Simulation summary

At the PBE+D3 level, In2SeS [P-6m2] shows a hole mass (harmonic mean over directions) of 0.171 m_e, a shear modulus (Hill average) of 15.02 GPa, a Young's modulus (Hill average) of 38.59 GPa, an elastic constant C11 of 66.87 GPa and an elastic constant C12 of 22.55 GPa. According to PBE+D3(BJ), MgGeN2 [P3m1] has an energy of formation of -0.56 eV/atom. At the r2SCAN meta-GGA level, NbSi [Cmmm] shows a density of states within about 0.2 eV of the Fermi level of 0.477 states/eV per atom and a mean Fermi velocity of 7.917 10⁵ m/s. At the r2SCAN meta-GGA level, W7Co [C2/m] (on the lattice of W7Mo) shows a mean distance to the nearest neighbour of 2.726 Å and a mean distance from the Co site to its 8 nearest neighbours of 2.748 Å. At the DFT (PBE) level, HfSiO4 [Cmmm] (+2.4% biaxial strain in the (100) plane) (remark: doubtful) shows a lowest optical phonon at the zone centre (negative if imaginary) of -59.67 cm⁻¹. At the rSCAN level, ordered MnGa0.75Al0.25 [Pmmm] (on the lattice of Ti4Ga3Al) shows a density of states within about 0.2 eV of the Fermi level of 0.605 states/eV per atom, a spin polarisation near the Fermi level of -38.01 % and a largest spin moment on one atom of 3.550 μB. At the PET-OMAD-S (machine-learned potential) level, Ga5Al3Sb3As5 [P3m1] shows an elastic constant C44 of 26.96 GPa. According to DFT-LDA, PbGeO2 [P4/nmm] has a mean electron mass of 0.36 m_e. According to HSE06 hybrid DFT, MgS [P6_3mc] (-2.25% biaxial strain in the (11-20) plane, other dimensions held) has a calculated band gap of 4.75 eV. According to DFT (PBE), Cr2AlO4 [I4_1/amd] (remark: doubtful) has a density of states within about 0.4 eV of the Fermi level of 0.479 states/eV per atom. Experiment gives MgAg (Pm-3m) a volume of 18.00 Å³/atom (diffraction). According to revPBE, B2 MgAg [Pm-3m] has a volume of 19.1 Å³/atom. According to rev-vdW-DF2, ZrWC2 [P-6m2] has a density of states within about 0.2 eV of the Fermi level of 0.652 states/eV per atom and a mean Fermi velocity of 3.075 10⁵ m/s. According to DFT (PBE), L12 Fe3Ni [Pm-3m] has a volume of 11.6 Å³/atom. According to DFT-LDA, Bi2MnFeO6 [R3] (+2% biaxial strain in the (0001) plane) has a net moment of 0.70 μB/atom. According to MACE-MPA-0 (machine-learned potential), Zn2SiGeSb4 [Pc] has an energy of formation of 0.01 eV/atom. At the PBE+U level, Mg2Gd2Al [Fdd2] shows a net moment of 3.24 μB/atom. According to DFT (PBEsol), Sn2GeSiO8 [Pm] has a hole mass (harmonic mean over directions) of 1.512 m_e, a shear modulus (Hill average) of 111.9 GPa, a Young's modulus (Hill average) of 286.9 GPa, a Poisson's ratio (Hill average) of 0.282 and a longitudinal speed of sound in a polycrystal of 7.702 km/s. At the GFN1-xTB (tight binding) level, Ga3AlAs3Bi [Amm2] shows a lowest optical phonon at the zone centre (negative if imaginary) of -33.35 cm⁻¹. At the DFT (PBE) level, TaNbO5 [Pmm2] (-1% uniaxial strain along [001]) shows a lattice constant a of 3.869 Å, a lattice constant b of 7.505 Å, a lattice constant c of 6.159 Å, a density of 6.571 g/cm³, a mean distance to the nearest neighbour of 1.938 Å and a shortest distance from O to its first shell of neighbours of 1.909 Å. At the DFT (PBE) level, pre-perovskite PbTiO3 [I4/m] (-1.5% biaxial strain in the (001) plane) shows an energy relative to the unstrained cell of 2.106 meV/atom and a mean in-plane stress, positive in tension of -1.254 GPa. At the MACE-MPA-0+D3(BJ) (machine-learned potential) level, GeTeO4 [Cmmm] shows a lowest optical phonon at the zone centre (negative if imaginary) of -139.8 cm⁻¹. At the r2SCAN meta-GGA level, Ga3B2N5 [I-4m2] (+4.5% shear strain between [001] and [110]) shows a mean electron mass of 0.34 m_e. Experimentally, InP (F-43m) has a Poisson's ratio of 0.36, a microindentation hardness of 4.1 GPa and a longitudinal speed of sound of 5.13 km/s. Experimentally, InP (zincblende, F-43m) has a transverse speed of sound of 3.103 km/s (300 K, one of two shear modes) and a Debye temperature of 321 K (0 K). According to GFN1-xTB (tight binding), wurtzite InP has an elastic constant C44 of 20.20 GPa, a Poisson's ratio (Hill average) of 0.333, a Vickers hardness (empirical estimate) of 3.834 GPa, a longitudinal speed of sound in a polycrystal of 4.735 km/s, a transverse speed of sound in a polycrystal of 2.367 km/s and an elastic Debye temperature of 264.5 K. According to r2SCAN meta-GGA, B19 WIr (+2.25% shear strain between [001] and [010]) has a density of states within about 0.2 eV of the Fermi level of 0.593 states/eV per atom, a mean Fermi velocity of 5.933 10⁵ m/s, an energy relative to the unstrained cell of 3.867 meV/atom and a shear stress of 3.668 GPa.